Calculated properties

AlB2-type magnesium diboride (space group P6/mmm) was studied in mBEEF, where its formation energy equals -0.16 eV atom⁻¹. When it is measured, the formation enthalpy is -55.66 kJ/mol (calorimetry).

Within DFT (PBEsol), tetragonal BePbCd₂S₄ (space group I-42m) is found to have a formation energy of -0.63 eV atom⁻¹.

monoclinic Ba₃IrO₆ (space group C2/m) was studied in optPBE-vdW (remark: not the ground state), where its formation energy equals -2.25 eV atom⁻¹.

monoclinic Hf₂ScCu₃Al₆ (space group C2/m) was studied in r2SCAN+SOC, where its formation energy equals -0.39 eV atom⁻¹.